## dimorphite (As4S3) in Pnma
OFR2 results
isotropic shear modulus: 5.71 GPa
orientation-averaged Young's modulus: 14.5 GPa
isotropic Poisson's ratio: 0.271
C11: 16.2 GPa
C12: 4.9 GPa
C13: 10.0 GPa

## spinel Ge3N4
HSE06+D3 results
isotropic shear modulus: 192 GPa
orientation-averaged Young's modulus: 467 GPa
isotropic Poisson's ratio: 0.215
C11: 440 GPa
C12: 189 GPa
C13: 189 GPa
lab value: shear modulus = 188 GPa (laser ultrasonics)